Formula; Space group; Functional; Result; observed
Ag2AuIn6; I4/mmm; DFT-PBEsol; formation energy -0.1 eV/atom; -
Mn2K3Cl7; I4/mmm, No. 139; r2SCAN+U; formation energy -2.0 eV/atom; -
RhTeI; P3m1, No. 156; rev-vdW-DF2; volume 27 Å³/atom; -
Mg3CuO4; I4/mcm, No. 140; DFT-r2SCAN; net magnetic moment 0.0 μB/atom; -
PtFeKF6; F-43m, No. 216; r2SCAN+U; volume 16 Å³/atom; -
SnPtY; I4_1md, No. 109; DFT-r2SCAN; formation energy -1.0 eV/atom; -
AlMn2; P6/mmm, No. 191; DFT-PBE; "largest atomic moment 2.27 μB; magnetisation 0.00 T; size of the spin polarisation at Fermi level 0.0 %; lead of parallel spins over the best other order -131 meV per magnetic atom"; -
Zn2BaP2; I4/mmm, No. 139; HSEsol; volume 21 Å³/atom; volume 21.37 Å³/atom (diffraction)
VHf3Te2; C2/m, No. 12; r2SCAN+rVV10; volume 23 Å³/atom; -
AlCu3HfLu; P6_3mc, No. 186; DFT-r2SCAN; calculated band gap 0.0 eV; -
Na4TlI3Br2; C2/m; DFT-HSE06; calculated least direct gap 3.69 eV; -
LiCaLaP2; Cmc21; DFT-r2SCAN; calculated band gap 1.3 eV; -